| Crystal | Space group | System | Theory | Remark | Result | experiment |
|---|---|---|---|---|---|---|
| Ca3CoMnO6 | R-3c | - | r²SCAN | - | volume 11.5 Å³ per atom | volume 11.58 Å³/atom (diffraction) |
| InGa3AlP5(010) slab | Cm | 5.9 Å thick layer | HSE06 | - | mean distance to the nearest neighbour 2.359 Å; distance between the film's outermost nuclei 4.535 Å; shortest distance between two atoms 2.317 Å | - |
| La8GeSe7 | I4/mmm | neutral H in an interstitial position, 32-site supercell, all Δμ = 0 relative to the elemental phases | SG4 | doubtful: it includes the strain energy of another functional's geometry | defect formation energy -0.07 eV | - |
| Co4Ni | I4/m | - | r2SCAN+rVV10 | - | theoretical band gap 0.00 eV | - |
| Nb2Sn(001) slab | I4/mmm | 18.1 Å thick layer | PBEsol | - | density of states within about 0.2 eV of the Fermi level 0.876 states/eV per atom | - |
| NiAgF2(11-20) slab | R-3m | 8.7 Å thick layer | HSE06 | - | theoretical band gap 0.00 eV | - |
| Fe4Al3B2 | P4/mmm | substitutional Si impurity at the Al site (next to 2 Al, 4 B and 8 Fe), 1 out of 12 | PBEsol | - | density of states within about 0.4 eV of the Fermi level 0.497 states/eV per atom | - |
| PbS | P63/mmc | - | r²SCAN | - | lattice constant a 4.123 Å; lattice constant c 7.335 Å; density 7.358 g/cm³; mean distance to the nearest neighbour 3.005 Å; mean distance from S to its 6 nearest neighbours 3.005 Å | PbS (galena, Fm-3m): density 7.58 g/cm³ (specific gravity) |
| Zr2Si | P31m | substitutional Al impurity at the Si site (site 1 of 2), 1 out of 9 | HSE06 | - | density of states within about 0.4 eV of the Fermi level 0.584 states/eV per atom | - |
| Na3GaF6 | R-3 | substitutional Pb impurity at the Ga site, 1 out of 4 | PBEsol+D3(BJ) | - | net spin moment of the cell 1 μB; largest spin moment on one atom 0.313 μB | - |
| AuAg2In | I4/mmm | substitutional Ni impurity at the Ag site, 1 out of 18 | PET-OMat-S (machine-learned potential) | - | substitution energy 0.43 eV | - |
| Ni8InSn2(001) slab | Immm | 16.4 Å thick layer | HSE06 | - | theoretical band gap 0.00 eV | - |
| A15 V3Ge | Pm-3n | substitutional Cr impurity at the Ge site, dopant: Cr, 12.5% | LDA | - | density of states within about 0.4 eV of the Fermi level 1.197 states/eV per atom | - |
| BaGa2Si2(110) slab | Cmcm | 11.9 Å thick layer | r²SCAN | - | mean distance to the nearest neighbour 2.590 Å; distance between the film's outermost nuclei 11.05 Å; shortest distance between two atoms 2.347 Å | - |
| SrMgZn | P-6m2 | Cu substituting for Zn, 1 in 12 | PET-MAD-S 1.6 (machine-learned potential) | - | substitution energy 0.37 eV | - |
| Sc2NbZn | P4/mmm | - | SevenNet-l3i5 (machine-learned potential) | - | energy of formation -0.03 eV per atom | - |
| Nb3WMo2 | Cmmm | - | r²SCAN | - | density of states within about 0.4 eV of the Fermi level 0.684 states/eV per atom | - |
| Zr4IrPt7Ag4 | C2/m | near pair | HSEsol | - | density of states within about 0.4 eV of the Fermi level 0.310 states/eV per atom | - |
| Pd3PtZn2 | P4/mmm | - | r²SCAN | - | elastic constant C33 210.1 GPa; elastic constant C44 93.85 GPa; Poisson's ratio (Hill average) 0.348; longitudinal speed of sound in a polycrystal 4.595 km/s; transverse speed of sound in a polycrystal 2.221 km/s; elastic Debye temperature 306.4 K | - |
| rock-salt ScN | Fm-3m | neutral C in an interstitial position, 32-atom host supercell | PBEsol | - | largest shift of a host atom 0.574 Å | - |
| 3R-CuInO2 | - | substitutional Ge impurity at the O site, 1 out of 26 | LDA | - | net spin moment of the cell 1.982 μB; largest spin moment on one atom 0.631 μB | - |
| Cs2Te3 | Immm | (100) surface, 8.8 Å film | TASK | - | ionization potential 3.22 eV | - |
| Ca2Pt2Sn | C2/m | substitutional In impurity at the Sn site, 1 out of 6 | HSE06 | - | density of states within about 0.4 eV of the Fermi level 0.354 states/eV per atom | - |
| Ra2TeH2 | I4/mmm | - | PBEsol | without LO-TO splitting | top optical phonon 780 cm⁻¹ | - |